Calculated properties

cubic V₆CoNi (Pm3̄, no. 200) was studied in DFT (LDA), where its average volume per atom equals 11.9 Å^3/atom. monoclinic HfTi₆N₇ (C2/m, no. 12) was studied in DFT-r2SCAN, where its average volume per atom equals 9.9 Å^3/atom. As measured, unstrained HfMn2 (P63/mmc) has a volume of 14.79 Å³/atom (diffraction). HfMn2 (P63/mmc) (-2% biaxial strain in the (11-20) plane) was studied in PET-MAD-S 1.6 (machine-learned potential), where its average volume per atom equals 13.6 Å^3/atom. Within AM05, YAlBN3 (P3m1) is found to have an average volume per atom of 11.1 Å^3/atom. Within DFT-PBE, rhombohedral CdZnS₂ (R3̄m, no. 166) is found to have an average volume per atom of 18.7 Å^3/atom. Within rigid-ion Morse (force field), Ca2SrTi3O9 (Amm2) (-4.5% uniaxial strain along [100]) (remark: doubtful) is found to have an average volume per atom of 11.4 Å^3/atom. Measurements on unstrained BaTiO3 (P4mm) find a volume of 12.81 Å³/atom (298 K, diffraction). tetragonal BTO (ε_biax = -0.8% in the (110) plane) was studied in rigid-ion Morse (force field), where its average volume per atom equals 12.7 Å^3/atom. monoclinic GeSiN₂O (P2₁, no. 4) was studied in DFT-PBEsol, where its average volume per atom equals 12.9 Å^3/atom. KLaHfScO6 (F-43m) was studied in DFT-PBEsol, where its average volume per atom equals 13.6 Å^3/atom. cubic Ni₈CN (Fm3̄m, no. 225) was studied in DFT-PBE, where its average volume per atom equals 10.4 Å^3/atom. Experimentally, unstrained AuCd (Pm-3m) has a volume of 18.30 Å³/atom (diffraction). CsCl-type AuCd (ε_biax = +0.5% in the (110) plane) was studied in DFT (LDA), where its average volume per atom equals 17.8 Å^3/atom. tetragonal InGa₂P₃ (I4̄m2, no. 119) (-3.6% [100] uniaxial strain) was studied in GFN1-xTB (tight binding), where its average volume per atom equals 23.0 Å^3/atom. rhombohedral PbGe₂C (R3m, no. 160) (ε_biax = +1.6% in the (112̄0) plane) was studied in DFT (LDA), where its average volume per atom equals 19.9 Å^3/atom. Within r²SCAN+D3(BJ), orthorhombic tungsten ditelluride (WTe₂) (Pmn2₁, no. 31) (+1% [010] uniaxial strain) is found to have an average volume per atom of 26.2 Å^3/atom. monoclinic Y₃Sb₃V₂O₁₄ (C2, no. 5) was studied in PBE+U, where its average volume per atom equals 12.7 Å^3/atom. rhombohedral RuCo₂Ni₂Si₁₀ (R3̄m, no. 166) (ε_biax = +1% in the (0001) plane) was studied in SevenNet-0 (machine-learned potential), where its average volume per atom equals 13.6 Å^3/atom.